DFT results

Compound, Symmetry, System, Functional, Result, observed
Y3FeAs3, Cmce, -, DFT (PBE), lattice parameter along the a axis 17.63 angstrom; lattice constant b 6.013 angstrom; length of lattice vector c 11.95 angstrom, -
ZrMoN2, "R-3m, No. 166", at 10 GPa, DFT (r2SCAN), lattice parameter along the a axis 3.165 angstrom; length of lattice vector c 14.82 angstrom; density ρ 8.341 g cm⁻³; mean distance to the closest neighbouring atom 2.204 angstrom, -
MoAs2, C2/m, -, DFT (r2SCAN), lattice parameter along the a axis 9.073 angstrom; lattice constant b 3.327 angstrom; length of lattice vector c 7.744 angstrom; density ρ 8.014 g cm⁻³; mean distance to the closest neighbouring atom 2.545 angstrom; interaxial angle β in the conventional cell 119.4 °, "a = 9.064, b = 3.295, c = 7.715 Å (on the paper's own axes)"
Mo6C5, "C2/m, No. 12", -0.8% biaxial strain in the (001) plane, DFT (PBE), lattice parameter along the a axis 5.321 angstrom; lattice constant b 9.274 angstrom; length of lattice vector c 5.343 angstrom; density ρ 8.492 g cm⁻³; mean distance to the closest neighbouring atom 2.083 angstrom; distance from carbon to the closest atom in its first coordination shell 2.005 angstrom, -
Pb3Sn2CdS6, "P4mm, No. 99", at 0.5 GPa, DFT (r2SCAN), lattice parameter along the a axis 4.140 angstrom; length of lattice vector c 17.50 angstrom; density ρ 6.446 g cm⁻³; mean distance to the closest neighbouring atom 2.752 angstrom; average Cd-site bond length (2 nearest neighbors) 2.646 angstrom, -
Mn3NiCu2Al6, "P2/m, No. 10", -, DFT (PBE), lattice parameter along the a axis 7.198 angstrom; lattice constant b 2.797 angstrom; length of lattice vector c 8.401 angstrom; density ρ 5.462 g cm⁻³; mean distance to the closest neighbouring atom 2.558 angstrom; interaxial angle β in the conventional cell 112.9 °, -
Co3NiSi4, "R3, No. 146", -, DFT (PBE), lattice parameter along the a axis 6.278 angstrom; length of lattice vector c 7.728 angstrom; density ρ 6.569 g cm⁻³; mean distance to the closest neighbouring atom 2.325 angstrom, -
GeTi3O8, "P312, No. 149", -, DFT (PBEsol), lattice parameter along the a axis 5.797 angstrom; length of lattice vector c 19.06 angstrom; density ρ 2.061 g cm⁻³; mean distance to the closest neighbouring atom 1.776 angstrom; distance from germanium to the closest atom in its first coordination shell 1.741 angstrom; longest center-to-vertex distance in the Ge coordination polyhedron 1.743 angstrom, -
CuH4CoO4, "P-1, No. 2", +0.8% uniaxial strain along [100], rVV10, lattice parameter along the a axis 3.329 angstrom; lattice constant b 4.600 angstrom; length of lattice vector c 5.482 angstrom; density ρ 3.807 g cm⁻³; mean distance to the closest neighbouring atom 1.188 angstrom; distance from copper to the closest atom in its first coordination shell 1.997 angstrom, -
cobalt aluminide (CoAl), "R-3m, No. 166", spins ferromagnetic, DFT (PBE), lattice parameter along the a axis 2.714 angstrom; length of lattice vector c 11.63 angstrom; density ρ 5.771 g cm⁻³; mean distance to the closest neighbouring atom 2.492 angstrom, "CoAl (B2, Pm-3m): density = 6.14 g/cm³ (from lattice parameters)"
IrCo3GeSi3, "R3, No. 146", at 4.5 GPa, DFT (PBEsol), lattice parameter along the a axis 6.338 angstrom; length of lattice vector c 7.873 angstrom; density ρ 9.567 g cm⁻³; mean distance to the closest neighbouring atom 2.336 angstrom; distance from silicon to the closest atom in its first coordination shell 2.325 angstrom; longest center-to-vertex distance in the Si coordination polyhedron 2.913 angstrom, -
Mo2Nb2CN3, "I4/mmm, No. 139", at 10 GPa, DFT (r2SCAN), lattice parameter along the a axis 4.326 angstrom; length of lattice vector c 8.749 angstrom; density ρ 8.757 g cm⁻³; mean distance to the closest neighbouring atom 2.154 angstrom, -
FeZn3Ge2O8, "P21/c, No. 14", -, PBE+U, lattice parameter along the a axis 5.041 angstrom; lattice constant b 10.55 angstrom; length of lattice vector c 7.925 angstrom; interaxial angle β in the conventional cell 128.9 °, -
NbMoN2, "P-3m1, No. 164", at 10 GPa, DFT (LDA), lattice parameter along the a axis 2.854 angstrom; length of lattice vector c 11.09 angstrom; density ρ 9.208 g cm⁻³; mean distance to the closest neighbouring atom 2.142 angstrom; distance from molybdenum to the closest atom in its first coordination shell 2.136 angstrom; longest center-to-vertex distance in the Mo coordination polyhedron 2.147 angstrom, -
BaSrNiF6, Aea2, -, PBE+U, lattice parameter along the a axis 5.958 angstrom; lattice constant b 5.963 angstrom; length of lattice vector c 17.02 angstrom, -
AgLiCl2, "R-3m, No. 166", -0.5% uniaxial strain along [0001], DFT (PBEsol), lattice parameter along the a axis 3.733 angstrom; length of lattice vector c 18.38 angstrom; density ρ 4.170 g cm⁻³; mean distance to the closest neighbouring atom 2.610 angstrom; distance from silver to the closest atom in its first coordination shell 2.718 angstrom; longest center-to-vertex distance in the Ag coordination polyhedron 2.718 angstrom, -
TaNb3N4, "P3m1, No. 156", at 3 GPa, DFT (LDA), lattice parameter along the a axis 2.933 angstrom; length of lattice vector c 11.12 angstrom; density ρ 10.34 g cm⁻³; mean distance to the closest neighbouring atom 2.175 angstrom; distance from niobium to the closest atom in its first coordination shell 2.166 angstrom; longest center-to-vertex distance in the Nb coordination polyhedron 2.240 angstrom, -
Li4In3GaSe8, "R3m, No. 160", +1% biaxial strain in the (0001) plane, DFT (PBE), lattice parameter along the a axis 8.451 angstrom; length of lattice vector c 20.69 angstrom; density ρ 4.180 g cm⁻³; mean distance to the closest neighbouring atom 2.503 angstrom; distance from gallium to the closest atom in its first coordination shell 2.331 angstrom; longest center-to-vertex distance in the Ga coordination polyhedron 2.587 angstrom, -
PtNiGeSi, "Pmn21, No. 31", +0.8% uniaxial strain along [001], DFT (PBEsol), lattice parameter along the a axis 3.484 angstrom; lattice constant b 5.502 angstrom; length of lattice vector c 5.895 angstrom; density ρ 10.42 g cm⁻³; mean distance to the closest neighbouring atom 2.401 angstrom; distance from germanium to the closest atom in its first coordination shell 2.428 angstrom, -
ZnFeAlO4, "Imma, No. 74", -, PBE+U, lattice parameter along the a axis 5.860 angstrom; lattice constant b 5.947 angstrom; length of lattice vector c 8.390 angstrom, -
rock-salt barium sulphide, -, -, DFT (PBEsol), lattice parameter along the a axis 6.349 angstrom; density ρ 4.396 g cm⁻³; mean distance to the closest neighbouring atom 3.175 angstrom; distance from sulfur to the closest atom in its first coordination shell 3.175 angstrom; longest center-to-vertex distance in the S coordination polyhedron 3.175 angstrom, "a = 6.39 Å (rock salt), density = 4.3 g/cm³ (cubic, 293 K)"
Bi2Sb2SeTe5, "Cm, No. 8", -, DFT (PBEsol), lattice parameter along the a axis 20.19 angstrom; lattice constant b 4.279 angstrom; length of lattice vector c 7.427 angstrom; density ρ 7.182 g cm⁻³; mean distance to the closest neighbouring atom 2.989 angstrom; interaxial angle β in the conventional cell 96.66 °, -
Cs4BiNbI12, "R-3m, No. 166", -, DFT (PBE), lattice parameter along the a axis 8.634 angstrom; length of lattice vector c 41.82 angstrom; density ρ 4.348 g cm⁻³; mean distance to the closest neighbouring atom 3.169 angstrom, -
ZrTiN2, "R-3m, No. 166", -, DFT (PBE), lattice parameter along the a axis 3.137 angstrom; length of lattice vector c 30.65 angstrom; density ρ 6.375 g cm⁻³; mean distance to the closest neighbouring atom 2.204 angstrom; distance from zirconium to the closest atom in its first coordination shell 2.266 angstrom; longest center-to-vertex distance in the Zr coordination polyhedron 2.268 angstrom, -